First-principles data

We ran HSE06 on Rb$_{2}$SbSeCl$_{5}$ in I4mm and found that its average volume per atom is 31.8 Å³ per atom.

We ran r²SCAN on NbCu3 in I4/mmm and found that its average volume per atom is 13.1 Å³ per atom.

We ran GGA-PBEsol on CsGeO$_{6}$I in P312 and found that its c$_{44}$ is 13.09 GPa, its Poisson's ratio (Voigt–Reuss–Hill average) is 0.299, its polycrystalline longitudinal sound velocity is 4.455 km s⁻¹, its aggregate shear-wave velocity V$_{S}$ is 2.387 km s⁻¹ and its Debye characteristic temperature from elastic data is 310.1 K.

In experiments on C28H30O2S2 (P-1) at ambient pressure, the volume is 9.95 Å³/atom (293 K, diffraction). We ran r²SCAN+D3(BJ) on C28H30O2S2 in P-1 (at 2 GPa) and found that its average volume per atom is 8.2 Å³ per atom.

We ran GGA-PBEsol on TlAu$_{2}$Sb in P4/mmm and found that its density is 12.91 g cm⁻³, its average distance from each atom to its closest neighbor is 2.844 Å, its cell parameter a is 4.021 Å, its c-axis lattice parameter is 5.727 Å and its mean distance d$_{avg}$ of the 6 nearest atoms from the Tl site is 2.850 Å.

We ran r²SCAN on tetramanganese nitride in Pm$\bar{3}$m (remark: doubtful) and found that its polycrystalline longitudinal sound velocity is 5.526 km s⁻¹, its aggregate shear-wave velocity V$_{S}$ is 2.950 km s⁻¹ and its Debye characteristic temperature from elastic data is 420.4 K.

When YRh$_{3}$B$_{2}$ in P6/mmm is calculated with HSE06, the D(E) averaged from about 0.2 eV below to about 0.2 eV above E$_{F}$ is 0.232 states/eV per atom.

When Cd2Zn3Se3Te2 in R3m (on the lattice of Hg2Zn3Se3Te2) is calculated with r²SCAN, the average distance from each atom to its closest neighbor is 2.577 Å and the mean distance d$_{avg}$ of the 4 nearest atoms from the Cd site is 2.690 Å.

We ran r²SCAN on Cd2CuC10N4O8H14Cl4 in P-1 and found that its Debye characteristic temperature from elastic data is 257.2 K.

When BaTiH$_{4}$ in R$\bar{3}$m is calculated with rMS-RPBEl, the formation energy is -0.14 eV atom⁻¹.

We ran r²SCAN+SOC on Sr$_{2}$FeZnO$_{6}$ in Fm$\bar{3}$m (at 9 GPa) and found that its total magnetic moment per atom is 0.40 μ_B/atom.

We ran GGA-PBEsol on Sr4In3Al in Pmm2 (+3.6% shear strain between [100] and [001]) and found that its D(E) averaged from about 0.2 eV below to about 0.2 eV above E$_{F}$ is 0.558 states/eV per atom, its strain-induced change in total energy is 1.446 meV atom⁻¹ and its shear stress τ is 0.366 GPa.

When Fe4Co3PdB4 in Amm2 is calculated with PBEsol+DMFT, the largest long-lived d-shell local moment in the paramagnetic state is 1.337 μ_B, the maximum equal-time d-shell moment is 2.146 μ_B and the quasiparticle mass enhancement 1/Z is 2.416.

When MgSbTe$_{2}$Cl in C2/m is calculated with DSH, the computed minimum direct band gap is 1.958 eV.

We ran r²SCAN on BaMgAu in P$\bar{6}$2m (+3% uniaxial strain along [11-20]) and found that its cell parameter a is 8.250 Å, its c-axis lattice parameter is 4.407 Å, its density is 6.713 g cm⁻³, its average distance from each atom to its closest neighbor is 3.044 Å, its minimum first-shell distance around Mg is 2.815 Å and its distance from Mg to its farthest first-shell neighbor is 3.654 Å.

When LaNiO$_{3}$ in R$\bar{3}$c is calculated with r²SCAN, the formation energy is -2.50 eV atom⁻¹.